DFT results

| formula | symmetry | case | theory | result | measured |
|---|---|---|---|---|---|
| SnO | P31c | (11-20) surface | r2SCAN+rVV10 | surface energy σ 0.44 J/m2 | - |
| MgB4 | Pnma | - | r2SCAN | thermal-conductivity-weighted median phonon mean free path at 300 K from r2SCAN BTE calculations 37.3 nm; directionally averaged lattice thermal conductivity κ$_l$ at 300 K for a monoisotopic composition (Peierls–Boltzmann equation, r2SCAN) 15.58 W/mK; 4ph scattering rate Γ$_{4ph}$ normalised by the total rate for heat-carrying modes at 300 K (BTE with r2SCAN force constants) 8.1 % | - |
| CaCuPt$_2$O$_6$ | Immm, orthorhombic | - | r2SCAN+U | density 8.81 g/cc; energy above the convex hull of competing phases 20 meV/atom | - |
| pseudobrookite magnesium dititanate | - | - | r2SCAN+rVV10 | mean atomic volume 11.2 Å³/atom | volume = 11.37 Å³/atom (diffraction) |